Simulation summary

Compound & Space group & System & experiment & Method & Result \\
\hline
cubic CuRh$_2$O$_4$ & - & pressurized to 6 GPa & CuRh2O4 (I41/amd) at ambient pressure: volume 10.76 Å³/atom (295 K, diffraction) & PBEsol & cell volume per atom 10.6 A^3/atom \\
ScFeCo$_2$ & R-3m & - & - & PBE & net magnetic moment μ 1.14 μB/atom \\
GeSi$_4$C$_5$ & R3m & - & - & SevenNet-l3i5+D3(BJ) (machine-learned potential) & shear modulus (VRH average) 125.6 GPa; polycrystalline Young's modulus (Hill) 315.4 GPa; C$_{11}$ 401.2 GPa; C$_{12}$ 156.2 GPa; C$_{13}$ 89.85 GPa; C$_{33}$ 461.7 GPa \\
KBiZr2O6 & C2/m & +1.5% biaxial strain in the (010) plane & - & MACE-MPA-0 (machine-learned potential) & strain energy 4.343 meV atom⁻¹; mean in-plane normal stress in the tension-positive convention 2.445 GPa \\